Hf2WPd in P4/mmm, +1.5% uniaxial strain along [110]
functional: r²SCAN
unit cell dimension a: 3.333 angstrom
c-axis lattice parameter: 6.568 angstrom
ρ: 14.73 g cm⁻³
mean NN distance: 2.840 angstrom
minimum first-shell distance around Hf: 2.825 angstrom
first-shell Hf bond distance (max.): 3.384 angstrom

InAl$_2$BN$_4$ in P$\bar{4}$2m, +1% equibiaxial strain in (001)
functional: r²SCAN
unit cell dimension a: 4.425 angstrom
c-axis lattice parameter: 4.230 angstrom
ρ: 4.724 g cm⁻³
mean NN distance: 1.784 angstrom
minimum first-shell distance around B: 1.669 angstrom
first-shell B bond distance (max.): 1.669 angstrom

MgZrRh in P4/nmm
functional: r²SCAN
unit cell dimension a: 3.276 angstrom
c-axis lattice parameter: 10.17 angstrom
ρ: 6.644 g cm⁻³
mean NN distance: 2.767 angstrom
mean separation ⟨d⟩ between magnesium and its 14 closest neighbors: 3.077 angstrom

HfNb5Pd2 in Immm, +1% biaxial strain in the (100) plane
functional: r²SCAN
unit cell dimension a: 3.478 angstrom
cell length b: 4.456 angstrom
c-axis lattice parameter: 18.18 angstrom
ρ: 10.09 g cm⁻³
mean NN distance: 2.775 angstrom
minimum first-shell distance around Pd: 2.743 angstrom

Si in Ia$\bar{3}$, -1% equibiaxial strain in (111)
functional: r²SCAN
unit cell dimension a: 6.610 angstrom
ρ: 2.584 g cm⁻³
mean NN distance: 2.311 angstrom
minimum first-shell distance around Si: 2.310 angstrom
first-shell Si bond distance (max.): 2.385 angstrom
out-of-plane strain normal to (111): 0.451 %
expt.: Si (Si-III (gamma), cubic, Ia-3): density 2.559 g/cm³ (metastable, after pressure release); unstrained Si (Ia-3): a = 6.636 Å (powder)

TiSi3C4 in P-4m2
functional: HSE
unit cell dimension a: 3.123 angstrom
c-axis lattice parameter: 8.963 angstrom
ρ: 3.423 g cm⁻³
mean NN distance: 1.904 angstrom

Na$_3$Ag$_3$Sb$_2$ in R$\bar{3}$m, uniaxial [0001] strain of +2%
functional: HSE
unit cell dimension a: 5.751 angstrom
c-axis lattice parameter: 22.46 angstrom
ρ: 4.925 g cm⁻³
mean NN distance: 2.994 angstrom
minimum first-shell distance around Sb: 2.744 angstrom
first-shell Sb bond distance (max.): 2.744 angstrom

Al$_2$B$_3$N$_5$ in I$\bar{4}$m2, at 5 GPa
functional: HSE
unit cell dimension a: 2.718 angstrom
c-axis lattice parameter: 19.95 angstrom
ρ: 3.525 g cm⁻³
mean NN distance: 1.668 angstrom
minimum first-shell distance around Al: 1.806 angstrom
first-shell Al bond distance (max.): 1.816 angstrom

Ca$_3$Tl$_3$SeS$_2$Cl$_3$ in Cm, uniaxial [100] strain of -2%
functional: r2SCAN+rVV10
unit cell dimension a: 6.919 angstrom
cell length b: 12.29 angstrom
c-axis lattice parameter: 8.180 angstrom
ρ: 4.888 g cm⁻³
mean NN distance: 2.829 angstrom
minimum first-shell distance around Se: 2.895 angstrom

triclinic Mg$_2$V$_2$O$_7$, -2% equibiaxial strain in (010)
functional: r²SCAN
unit cell dimension a: 4.832 angstrom
cell length b: 5.471 angstrom
c-axis lattice parameter: 10.38 angstrom
ρ: 3.369 g cm⁻³
mean NN distance: 1.751 angstrom
minimum first-shell distance around O: 1.628 angstrom
expt.: Mg2V2O7 (triclinic, P-1): a = 4.93, b = 5.42, c = 10.679 Å (powder XRD, on the paper's own axes); unstrained Mg2V2O7 (triclinic, P-1): density 3.26 g/cm³ (calculated from unit cell, X-ray)

RbBr$_2$ in C2/m
functional: HSE
unit cell dimension a: 9.080 angstrom
cell length b: 6.482 angstrom
c-axis lattice parameter: 8.743 angstrom
ρ: 3.168 g cm⁻³
mean NN distance: 2.939 angstrom
mean separation ⟨d⟩ between rubidium and its 8 closest neighbors: 3.613 angstrom

La$_2$Zr$_2$O$_7$ in Fd$\bar{3}$m
functional: HSE
unit cell dimension a: 10.78 angstrom
ρ: 6.064 g cm⁻³
mean NN distance: 2.163 angstrom
expt.: a = 10.808 Å (diffraction), density 5940 kg/m³

BaZnO$_2$ in Cmcm, +2% equibiaxial strain in (010)
functional: r²SCAN
unit cell dimension a: 3.549 angstrom
cell length b: 11.82 angstrom
c-axis lattice parameter: 6.073 angstrom
ρ: 6.119 g cm⁻³
mean NN distance: 2.189 angstrom
minimum first-shell distance around O: 1.979 angstrom

Na2Hg2TeSe in C2/m
functional: r²SCAN
unit cell dimension a: 18.84 angstrom
cell length b: 5.554 angstrom
c-axis lattice parameter: 7.709 angstrom
ρ: 5.818 g cm⁻³
mean NN distance: 2.686 angstrom
β (conventional cell): 112.3 degrees

GdCoSi3 in Fmm2
functional: GGA-PBEsol
unit cell dimension a: 5.696 angstrom
cell length b: 5.702 angstrom
c-axis lattice parameter: 9.458 angstrom
ρ: 6.497 g cm⁻³
mean NN distance: 2.355 angstrom
average distance from Si to the nearest atom: 2.217 angstrom

MnPtCu$_2$ in I4/mmm, uniaxial [110] strain of +3%
functional: r²SCAN
unit cell dimension a: 3.797 angstrom
c-axis lattice parameter: 7.415 angstrom
ρ: 11.72 g cm⁻³
mean NN distance: 2.646 angstrom
minimum first-shell distance around Cu: 2.646 angstrom
first-shell Cu bond distance (max.): 2.723 angstrom

ZrRhPdAu in Pmmm, uniaxial [010] strain of -0.8%
functional: r²SCAN
unit cell dimension a: 3.841 angstrom
cell length b: 3.987 angstrom
c-axis lattice parameter: 4.242 angstrom
ρ: 12.71 g cm⁻³
mean NN distance: 2.768 angstrom
minimum first-shell distance around Zr: 2.768 angstrom

Rb$_2$Li$_2$ThO$_4$ in C2/m, +1.5% equibiaxial strain in (010)
functional: r²SCAN
unit cell dimension a: 12.98 angstrom
cell length b: 3.609 angstrom
c-axis lattice parameter: 6.837 angstrom
ρ: 5.360 g cm⁻³
mean NN distance: 2.244 angstrom
minimum first-shell distance around O: 1.961 angstrom

NaAg2InCl6 in R3, -1.5% biaxial strain in the (0001) plane
functional: r²SCAN
unit cell dimension a: 6.707 angstrom
c-axis lattice parameter: 18.52 angstrom
ρ: 3.910 g cm⁻³
mean NN distance: 2.576 angstrom
minimum first-shell distance around Cl: 2.528 angstrom
first-shell Cl bond distance (max.): 2.920 angstrom

Au$_4$In$_2$Sn$_3$BiSb$_2$ in I$\bar{4}$2m
functional: r²SCAN
unit cell dimension a: 6.747 angstrom
c-axis lattice parameter: 13.58 angstrom
ρ: 9.813 g cm⁻³
mean NN distance: 2.888 angstrom

In3Ga3PAs5 in Pmm2
functional: r²SCAN
unit cell dimension a: 4.122 angstrom
cell length b: 12.39 angstrom
c-axis lattice parameter: 5.887 angstrom
ρ: 5.295 g cm⁻³
mean NN distance: 2.491 angstrom

GaAlTe$_2$Se in Cm
functional: r²SCAN
unit cell dimension a: 13.88 angstrom
cell length b: 4.065 angstrom
c-axis lattice parameter: 5.950 angstrom
ρ: 4.766 g cm⁻³
mean NN distance: 2.513 angstrom
mean separation ⟨d⟩ between tellurium and its 2 closest neighbors: 2.599 angstrom

Y$_2$GeO$_5$ in Cmc2$_1$, +2% equibiaxial strain in (001)
functional: r²SCAN
unit cell dimension a: 15.15 angstrom
cell length b: 5.580 angstrom
c-axis lattice parameter: 5.219 angstrom
ρ: 4.973 g cm⁻³
mean NN distance: 1.968 angstrom
minimum first-shell distance around Y: 2.186 angstrom
expt.: unstrained Y2GeO5 (phase not stated): density 4.83 g/cm³

wurtzite CdTe, uniaxial [0001] strain of -1%
functional: HSE
unit cell dimension a: 4.650 angstrom
c-axis lattice parameter: 7.522 angstrom
ρ: 5.659 g cm⁻³
mean NN distance: 2.837 angstrom
minimum first-shell distance around Te: 2.837 angstrom
first-shell Te bond distance (max.): 2.839 angstrom
expt.: unstrained CdTe (P63mc): a = 4.57, c = 7.47 Å; unstrained CdTe (wurtzite, P63mc): density 5.9 g/cm³ (300 K)